DFT results

| crystal | space group | system | theory | remark | result | measured |
|---|---|---|---|---|---|---|
| CoLa2Si(11-20) slab | R3m, No. 160 | 8.1 Å film | HISS | - | work function 2.90 eV | - |
| FeMgRb2H6 | P-3m1, No. 164 | neutral iron interstitial (Fe(i)), 60-atom cell | B1WC | - | calculated largest energy gap near the Fermi level 1.239 eV; net spin magnetic moment per cell 3.992 μ_B; largest on-site spin moment 2.768 μ_B | - |
| Rh5VTi6(010) slab | Cmmm, No. 65 | 12.9 Å film | r²SCAN | - | electronic DOS in a window of about ±0.2 eV centered on the Fermi energy 0.799 states/eV per atom | - |
| Co2NiB | C2 | Cu substituting for Ni, 1 in 8 | HISS | doubtful: the run may have ended in a false, metastable or unconverged electronic or spin state | electronic DOS in a window of about ±0.4 eV centered on the Fermi energy 0.160 states/eV per atom; spin polarization near the Fermi level 21.25 %; net spin magnetic moment per cell 31.68 μ_B; largest on-site spin moment 2.209 μ_B | - |
| NaCsPo(100) slab | P4/nmm, No. 129 | 5.4 Å film | HSE06 | - | average nearest-neighbor distance 3.300 Å; extent of the slab's atomic coordinates along the surface normal 3.436 Å; separation of the closest pair of atoms 3.097 Å | - |
| Ti2CoGa | P4/mmm | (110) surface, 9.8 Å film | PBEsol | - | γ_surf 1.84 J/m^2 | - |
| ordered PdIn0.5Ga0.5(10-10) slab | P6_3/mmc, No. 194 | 10.8 Å film | PET-OMAD-S (machine-learned potential) | - | γ_surf 1.63 J/m^2 | - |
| CuIr5MoW5 | Pm, No. 6 | neutral iridium-on-tungsten antisite (Ir(W)) (site 3 of 5), 24-atom cell, from the pure elements | r²SCAN+SOC | - | energy of formation -0.18 eV | - |
| Cu4Pt5 | P1, No. 1 | neutral copper monovacancy (V(Cu)) (site 2 of 4), 36-atom cell | r²SCAN | - | average outward breathing displacement of the defect's nearest neighbours -0.018 Å; maximum host-atom displacement 0.041 Å | - |
| ZnCuNiRh | F-43m, No. 216 | - | PBEsol | - | C44 119.2 GPa; polycrystalline Poisson's ratio ν (Hill average) 0.392 | - |
| SrRu2GeP | I4mm | neutral Ge interstitial, 25-atom cell, from the pure elements | optB88-vdW | doubtful: it includes the strain energy of another functional's geometry | energy of formation 3.48 eV | - |
| Ga2CdSe2Te2 | P1, No. 1 | neutral fluorine at an interstitial site (F(i)), 35-atom cell | r²SCAN | - | maximum host-atom displacement 0.527 Å | - |
| Ga4CoSc5(110) slab | P4/mmm, No. 123 | 9.1 Å film | HSE06 | doubtful: it includes the strain energy of another functional's geometry | γ_surf 1.34 J/m^2 | - |
| SbPS4 | C222_1, No. 20 | - | LDA | - | average volume per atom 24.1 Å3/atom | SbPS4 (P-1): volume 25.58 Å³/atom (293 K, diffraction) |
| CdSe(101) slab | P4_2/mnm, No. 136 | 11.2 Å film | PBEsol | - | γ_surf 0.33 J/m^2 | - |
| BaSrAs4F16 | C2/m | - | r²SCAN+D3(BJ) | - | average volume per atom 15.2 Å3/atom | - |
| Al3In3N4P2 | P1, No. 1 | germanium replacing phosphorus (Ge(P)) (next to 4 Al), 1 in 4 | rev-vdW-DF2 | doubtful | net spin magnetic moment per cell 0.234 μ_B; largest on-site spin moment 0.056 μ_B | - |
| Pd2NpSi2(100) slab | I4/mmm, No. 139 | 4.0 Å film | MS-B86bl | not the ground state | net magnetization 0.80 μ_B/atom | - |
| SnPd4Mg5 | P4/mmm, No. 123 | - | SevenNet-l3i5 (machine-learned potential) | - | average volume per atom 17.7 Å3/atom | - |
| Pd4Mg3Sb | R-3m, No. 166 | arsenic replacing antimony (As(Sb)), 1 in 4 | r²SCAN | - | electronic DOS in a window of about ±0.4 eV centered on the Fermi energy 0.295 states/eV per atom | - |
| Bi2IrLiO6 | R3, No. 146 | neutral oxygen monovacancy (V(O)) (next to 1 Ir), 30-atom cell | PBEsol | - | electronic DOS in a window of about ±0.4 eV centered on the Fermi energy 0.475 states/eV per atom | - |
| CaSr2BaS4 | Cmmm, No. 65 | - | GAM | - | bulk modulus B0 47 GPa | - |
| Ni2RhTe6(10-10) slab | P-31m, No. 162 | 17.5 Å film | PET-OMat-S (machine-learned potential) | - | γ_surf 0.58 J/m^2 | - |
| Ir2Ta2La | I4/mmm, No. 139 | manganese replacing iridium (Mn(Ir)), 1 in 10 | r²SCAN+rVV10+SOC | - | electronic DOS in a window of about ±0.4 eV centered on the Fermi energy 0.604 states/eV per atom | - |